Computed values

## Ti<sub>3</sub>Si (#223), double counting: fixed, bands: pbesol, kelvin: 600
PBEsol+DMFT at 600 K with a fixed double counting, paramagnetic results
paramagnet's gap by DMFT: 0.0 eV
mass enhancement by DMFT: 1.25
electronic heat capacity coefficient γ by DMFT, per formula unit: 17.4 mJ/(mol K²)
paramagnet's largest lasting local moment along one axis by DMFT: 0.25 μB
largest instantaneous local moment along one axis by DMFT: 1.67 μB

## dicobalt nitride (#58), double counting: fixed, bands: pbesol, kelvin: 600
PBEsol+DMFT at 600 K with a fixed double counting, paramagnetic results
paramagnet's gap by DMFT: 0.0 eV
mass enhancement by DMFT: 1.69
electronic heat capacity coefficient γ by DMFT, per formula unit: 15.1 mJ/(mol K²)
paramagnet's largest lasting local moment along one axis by DMFT: 0.33 μB
largest instantaneous local moment along one axis by DMFT: 1.56 μB

## Hf<sub>2</sub>Mn<sub>2</sub>CoGa (#12), double counting: fixed, kelvin: 600
r²SCAN+DMFT at 600 K with a fixed double counting, paramagnetic results
paramagnet's gap by DMFT: 0.0 eV
largest instantaneous local moment along one axis by DMFT: 2.30 μB

## ZrTiMn3Si (P63mc), double counting: fixed, bands: pbesol, kelvin: 600
PBEsol+DMFT at 600 K with a fixed double counting, paramagnetic results
paramagnet's gap by DMFT: 0.0 eV
mass enhancement by DMFT: 2.28
electronic heat capacity coefficient γ by DMFT, per formula unit: 38.8 mJ/(mol K²)
paramagnet's largest lasting local moment along one axis by DMFT: 1.16 μB
largest instantaneous local moment along one axis by DMFT: 2.35 μB

## Sc2Co4SnGe (P4/mmm), double counting: fixed, bands: pbesol, kelvin: 600
PBEsol+DMFT at 600 K with a fixed double counting, paramagnetic results
paramagnet's gap by DMFT: 0.0 eV
mass enhancement by DMFT: 1.88
electronic heat capacity coefficient γ by DMFT, per formula unit: 62.2 mJ/(mol K²)
paramagnet's largest lasting local moment along one axis by DMFT: 0.43 μB
largest instantaneous local moment along one axis by DMFT: 1.42 μB

## Ti<sub>2</sub>Mn<sub>3</sub>Si (#194), double counting: fixed, bands: pbesol, kelvin: 600
PBEsol+DMFT at 600 K with a fixed double counting, paramagnetic results
paramagnet's gap by DMFT: 0.0 eV
mass enhancement by DMFT: 1.80
electronic heat capacity coefficient γ by DMFT, per formula unit: 27.8 mJ/(mol K²)
paramagnet's largest lasting local moment along one axis by DMFT: 0.82 μB
largest instantaneous local moment along one axis by DMFT: 2.18 μB

## bixbyite Ti2O3 (Ia-3), u: 6.5, double counting: following, bands: pbesol, kelvin: 600
PBEsol+DMFT at 600 K with U = 6.5 eV, paramagnetic results
paramagnet's gap by DMFT: 0.6 eV
paramagnet's largest lasting local moment along one axis by DMFT: 0.96 μB
largest instantaneous local moment along one axis by DMFT: 1.31 μB
experiment: Ti2O3 (α, R-3c): band gap 0.1 eV (approximate value)

## Ca<sub>2</sub>FeN<sub>3</sub> (#15), double counting: following, bands: pbesol, kelvin: 600
PBEsol+DMFT at 600 K, paramagnetic results
paramagnet's gap by DMFT: 0.0 eV
lasting local moment by DMFT: 1.06 μB
instantaneous local moment by DMFT: 2.01 μB

## Ti4Mn5NiGe2 (Amm2), double counting: fixed, bands: r2scan, kelvin: 600
r²SCAN+DMFT at 600 K with a fixed double counting, paramagnetic results
paramagnet's gap by DMFT: 0.0 eV
paramagnet's largest lasting local moment along one axis by DMFT: 1.13 μB
largest instantaneous local moment along one axis by DMFT: 2.32 μB

## TiW3Fe4 (Im-3m), j: 0.57, double counting: fixed, bands: r2scan, kelvin: 600
r²SCAN+DMFT at 600 K with J = 0.57 eV and a fixed double counting, paramagnetic results
paramagnet's gap by DMFT: 0.0 eV
paramagnet's largest lasting local moment along one axis by DMFT: 0.88 μB

## Sc<sub>3</sub>Nb<sub>2</sub>Fe<sub>8</sub>Zn<sub>2</sub> (#82), double counting: fixed, bands: r2scan, kelvin: 600
r²SCAN+DMFT at 600 K with a fixed double counting, paramagnetic results
paramagnet's gap by DMFT: 0.0 eV
paramagnet's largest lasting local moment along one axis by DMFT: 0.69 μB
largest instantaneous local moment along one axis by DMFT: 1.94 μB

## LiTi<sub>2</sub>Fe<sub>2</sub>Rh<sub>4</sub>Ge<sub>3</sub> (#164), double counting: fixed, bands: pbesol, kelvin: 600
PBEsol+DMFT at 600 K with a fixed double counting, paramagnetic results
paramagnet's gap by DMFT: 0.0 eV
mass enhancement by DMFT: 1.30
electronic heat capacity coefficient γ by DMFT, per formula unit: 16.3 mJ/(mol K²)
paramagnet's largest lasting local moment along one axis by DMFT: 0.32 μB
largest instantaneous local moment along one axis by DMFT: 1.71 μB

## Ti<sub>6</sub>CrFe<sub>5</sub>N<sub>2</sub> (#166), double counting: fixed, bands: pbesol, kelvin: 600
PBEsol+DMFT at 600 K with a fixed double counting, paramagnetic results
paramagnet's gap by DMFT: 0.0 eV
mass enhancement by DMFT: 1.70
electronic heat capacity coefficient γ by DMFT, per formula unit: 101.6 mJ/(mol K²)
paramagnet's largest lasting local moment along one axis by DMFT: 0.90 μB
largest instantaneous local moment along one axis by DMFT: 2.16 μB

## Ba<sub>2</sub>CuNbO<sub>6</sub> (#141), double counting: following, bands: pbesol, kelvin: 600
PBEsol+DMFT at 600 K, paramagnetic results
paramagnet's gap by DMFT: 0.0 eV
mass enhancement by DMFT: 1.49
electronic heat capacity coefficient γ by DMFT, per formula unit: 8.1 mJ/(mol K²)
paramagnet's largest lasting local moment along one axis by DMFT: 0.20 μB
largest instantaneous local moment along one axis by DMFT: 0.94 μB

## Mg<sub>3</sub>Fe<sub>3</sub>SnGe<sub>2</sub> (#59), double counting: fixed, bands: pbesol, kelvin: 600
PBEsol+DMFT at 600 K with a fixed double counting, paramagnetic results
paramagnet's gap by DMFT: 0.0 eV
mass enhancement by DMFT: 4.17
electronic heat capacity coefficient γ by DMFT, per formula unit: 113.9 mJ/(mol K²)
paramagnet's largest lasting local moment along one axis by DMFT: 1.73 μB
largest instantaneous local moment along one axis by DMFT: 2.28 μB

## YCoRu (#74), double counting: fixed, bands: r2scan, kelvin: 600
r²SCAN+DMFT at 600 K with a fixed double counting, paramagnetic results
paramagnet's gap by DMFT: 0.0 eV
paramagnet's largest lasting local moment along one axis by DMFT: 0.50 μB
largest instantaneous local moment along one axis by DMFT: 1.51 μB

## iron digermanide (#225)
PBEsol+DMFT at 600 K with a fixed double counting, paramagnetic results
paramagnet's gap by DMFT: 0.0 eV
mass enhancement by DMFT: 1.91
electronic heat capacity coefficient γ by DMFT, per formula unit: 14.8 mJ/(mol K²)
largest instantaneous local moment along one axis by DMFT: 1.88 μB
paramagnet's largest lasting local moment along one axis by DMFT: 0.92 μB
experiment: FeGe2 (I4/mcm): band gap 0 eV (metallic, no gap)